DFT results

formula	space group	case	method	remark	result	lab value
orthorhombic Ta2S5	Cmmm, orthorhombic	-	SevenNet-0 (machine-learned potential)	-	volume 25 Å³/atom	-
trigonal Sb2GaP2As	P3m1, trigonal	same cell size and shape as In2GaP2As	DFT (PBEsol)	-	mean distance to the nearest neighbour 2.432 Å; mean distance from the Sb site to its 4 nearest neighbours 2.596 Å	-
rhombohedral Ga2InAlO6	R3, rhombohedral	-	DFT (LDA)	-	electron effective mass 0.26 m_e	-
trigonal Al2GaPAs2	P3m1, trigonal	-	DFT (PBE)	-	volume 23 Å³/atom	-
WMo	Pmm2	-2.4% uniaxial strain along [010]	DFT (PBEsol)	-	volume 15 Å³/atom	-
LaMnGa2	P4/mmm	-	MACE-MPA-0 (machine-learned potential)	-	volume 20 Å³/atom	-
Zr2MoRu3Si3	Amm2	+2% uniaxial strain along [100]	DFT (r2SCAN)	-	longest distance from Si to its first shell of neighbours 2.795 Å; mean transverse strain -0.740 %	-
tetragonal CdLi2SiSe4	I-4, tetragonal	-	DFT (r2SCAN)	-	lowest optical phonon at the zone centre (negative if imaginary) 59.12 cm⁻¹	-
tetragonal Ga3As2Bi	I-4m2, tetragonal	same cell size and shape as Ga3As2Sb	DFT (r2SCAN)	-	bulk modulus 70 GPa	-
orthorhombic PtHfGe2	Pmn2_1, orthorhombic	(001) biaxial strain, ε = +1%	PET-OMAD-S (machine-learned potential)	-	energy relative to the unstrained cell 1.341 meV/atom; mean in-plane stress, positive in tension 1.135 GPa	-
orthorhombic rubidium trisulfide (Rb2S3)	Cmc2_1, orthorhombic	same cell size and shape as K2S3	DFT (PBE)	-	electron effective mass 0.56 m_e	-
Mg2Cd3Hg3S8	P222	-	DFT (r2SCAN)	-	electron effective mass 0.16 m_e	-
dhcp Al	P63/mmc	at 3 GPa	DFT (LDA)	-	density of states within about 0.2 eV of the Fermi level 0.391 states/eV per atom; mean Fermi velocity 12.92 10⁵ m/s	-
tetragonal VTiO4	P-42_1m, tetragonal	-1% [001] uniaxial strain	DFT (r2SCAN)	-	density of states within about 0.4 eV of the Fermi level 0.348 states/eV per atom; spin polarisation near the Fermi level 99.35 %; largest spin moment on one atom 0.796 μB	-
cubic perovskite lanthanum aluminate	-	+3% [110] uniaxial strain	PBE+D3	-	electron effective mass 0.54 m_e	-
orthorhombic Co2Ho2Mg	Cmmm, orthorhombic	-	DFT (PBE)	-	lattice constant a 3.849 Å; lattice constant b 13.87 Å; lattice constant c 3.910 Å	-
wurtzite aluminum antimonide	P6_3mc, hexagonal	-	DFT (PBE)	-	volume 30 Å³/atom	AlSb (F-43m): volume 28.86 Å³/atom (diffraction)
monoclinic PtIrGeSi	P2_1/m, monoclinic	-1.5% [010] uniaxial strain	MACE-MPA-0 (machine-learned potential)	-	energy relative to the unstrained cell 1.396 meV/atom; uniaxial stress, positive in tension -1.937 GPa	-
In2GaAlAs4	Pmm2	+3.6% shear strain between [100] and [001]	DFT (LDA)	-	energy relative to the unstrained cell 4.466 meV/atom; shear stress 1.607 GPa	-
Ta2NbGe6	C222	+1% biaxial strain in the (010) plane	WC	-	density of states within about 0.2 eV of the Fermi level 0.388 states/eV per atom	-
alpha-tin	-	-	DFT (LDA)	-	volume 33 Å³/atom	volume 34.19 Å³/atom (diffraction)
Co3Cu2	C2/m	-	MEAM (force field)	-	volume 12 Å³/atom	-
2H-aluminum phosphide	-	-	DFT (PBE)	without LO-TO splitting	highest zone-center phonon 426 cm-1	-
tetragonal HfCu4S4	I-42m, tetragonal	-	DFT (PBE)	-	formation energy -0.6 eV/atom	-
orthorhombic tantalum pentoxide (Ta2O5)	Cmmm, orthorhombic	+3% [100] uniaxial strain	DFT (r2SCAN)	-	hole mass (harmonic mean over directions) 2.191 m_e; energy relative to the unstrained cell 10.30 meV/atom; uniaxial stress, positive in tension 8.008 GPa	-
orthorhombic SnTi3O8	Immm, orthorhombic	-	DFT (r2SCAN)	-	lattice constant a 6.032 Å; lattice constant b 6.564 Å; lattice constant c 6.568 Å; density 4.984 g/cm³; mean distance to the nearest neighbour 1.962 Å	-
trigonal VTaC	P3m1, trigonal	-	PET-OMat-S (machine-learned potential)	-	bulk modulus 221 GPa	-
ZrSSe	-	free-standing 2D crystal	GFN1-xTB (tight binding)	-	lowest optical phonon at the zone centre (negative if imaginary) 120.7 cm⁻¹	-
cubic Al4AsN3	P-43m, cubic	-	r²SCAN0	doubtful: the k-mesh, or the interpolation on it, may be too coarse	theoretical smallest direct gap 0.597 eV	-
monoclinic Bi4PO4I	C2/m, monoclinic	-	DFT (r2SCAN)	-	formation energy -0.9 eV/atom	-
monoclinic IrRuLi4O6	C2, monoclinic	-	DFT (PBE)	-	density 6.263 g/cm³; mean distance to the nearest neighbour 2.049 Å; lattice constant a 5.113 Å; lattice constant b 8.841 Å; lattice constant c 5.182 Å; β of the conventional cell 109.2 °	-
KScSn2O6	P4/mmm	on the lattice of KYSn2O6	DFT (PBEsol)	-	mean distance to the nearest neighbour 2.166 Å; mean distance from the Sc site to its 12 nearest neighbours 2.667 Å	-